| Crystal | Symmetry | System | expt. | Method | Remark | Result |
|---|---|---|---|---|---|---|
| SrPdAu4 | P-6m2 | - | - | HSE | - | lowest zone-center optical phonon frequency (negative if imaginary) 51.07 cm^-1 |
| orthorhombic CsCoS2 | No. 71 | - | - | HSE | without LO-TO splitting | highest optical phonon frequency at Γ 398 cm^-1 |
| monoclinic Ag2CdGeTe3Se | No. 8 | - | - | HSE | doubtful: it includes the strain energy of another functional's geometry | E_mix (ref. Ag2CdGeTe4 and Ag2CdGeSe4, both I-42m) 6.698 meV/atom |
| tetragonal dilithium peroxide (LiO) | No. 136 | +1.6% strain applied along the [100] axis | unstrained LiO (P63/mmc): highest zone-centre phonon 790 cm⁻¹ (powder, Raman) | HSE | without LO-TO splitting | highest optical phonon frequency at Γ 941 cm^-1 |
| Na2SrSe2 | P-3m1 | - | - | HSE | - | atomic volume 27.8 Å^3/atom |
| triclinic ordered Li2SiSe0.5S2.5 | No. 1 | - | - | LDA | doubtful | harmonic average of the effective mass of holes over crystal directions 1.514 m₀ |
| orthorhombic LaInSe2 | No. 31 | - | - | HSE | - | shear sound speed (polycrystalline) 2.193 km s⁻¹; Debye temperature from elastic wave velocities 242.1 K |
| trigonal AgRb2GaF6 | No. 164 | - | - | r²SCAN | without LO-TO splitting | highest optical phonon frequency at Γ 505 cm^-1 |
| Mg3Cd2HgS6 | P3m1 | - | - | GGA-PBEsol | - | harmonic average of the effective mass of holes over crystal directions 0.425 m₀; arithmetic mean of the Voigt and Reuss shear moduli 17.01 GPa; isotropic Young's modulus in the Voigt–Reuss–Hill (VRH) scheme 46.55 GPa; elastic stiffness c11 83.76 GPa; elastic stiffness c12 50.87 GPa |
| Sc3Se2S2 | C2/m | +3% biaxial strain in the (001) plane | - | HSE | - | lowest zone-center optical phonon frequency (negative if imaginary) 99.19 cm^-1 |
| tetragonal YFe2Ga2C | No. 123 | +1.5% isotropic strain within the (001) plane | - | WC | - | electronic density of states near the Fermi level (within about 0.2 eV) 0.714 states/eV per atom |
| CsZnTlF4 | I4mm | - | - | r²SCAN | - | formation energy per atom -2.54 eV per atom |